First-principles data

- rhombohedral Al$_{4}$TiZr in R-3m, no. 166: r²SCAN calculated band gap 0.0 eV
- cubic AgP$_{4}$Sn$_{3}$ in Pm-3m, no. 221: PBEsol bulk modulus B$_{0}$ 91 GPa
- monoclinic Cu$_{2}$Ga$_{2}$Se$_{5}$Zn in C2, no. 5: the Wannier-Mott model (on r2SCAN's masses and permittivity) exciton Bohr radius (Wannier-Mott model) 77.5 Å, exciton binding energy E$_{b}$ (Wannier–Mott model) 0.010 eV
- monoclinic AuCl$_{4}$Tl in C2/m, no. 12: r2SCAN+rVV10 heat of formation -0.8 eV/atom
- CuAu-type InMg: r²SCAN V/N 23 Å3/atom; vs experiment: volume 23.03 Å³/atom (diffraction)
- Ca3PbSn2 in P4/mmm: r²SCAN G-modulus 26 GPa, tensile modulus 64 GPa
- RbAlF4 in Amm2: r²SCAN ε(0) 5
- tetragonal CaGe$_{3}$Mg$_{4}$ in P4/mmm, no. 123: r²SCAN heat of formation -0.4 eV/atom
- orthorhombic MoO$_{6}$RbSb in Ima2, no. 46: HSE06 calculated smallest direct gap 3.95 eV
- Ti3Nb3HgIn in R3: linear response in PBEsol total EPC strength 1.23
- 2H delafossite AlCuO$_{2}$: HSE06 magnetic moment 0.0 μB/atom
- tetragonal CsFI$_{2}$ in P4/mmm, no. 123: r2SCAN+rVV10 density 4.54 g/cm3, energy above the lowest-energy combination of other phases 26 meV/atom, cohesive energy (E$_{coh}$) 2.62 eV/atom
- tetragonal B$_{2}$CPd$_{2}$Y in I4/mmm, no. 139: r²SCAN resistivity ρ at 300 K 61 micro-ohm cm
- distorted antiperovskite AsCa$_{3}$N: r²SCAN bulk modulus B$_{0}$ 65 GPa
- RbIrAs in P4/nmm: r²SCAN density 6.29 g/cm3, energy above the lowest-energy combination of other phases 11 meV/atom, cohesive energy (E$_{coh}$) 4.04 eV/atom, density of states at the Fermi level 0.50 per eV per atom
- rhombohedral AsCaFZn in R-3m, no. 166: r2SCAN+rVV10 magnetic moment 0.0 μB/atom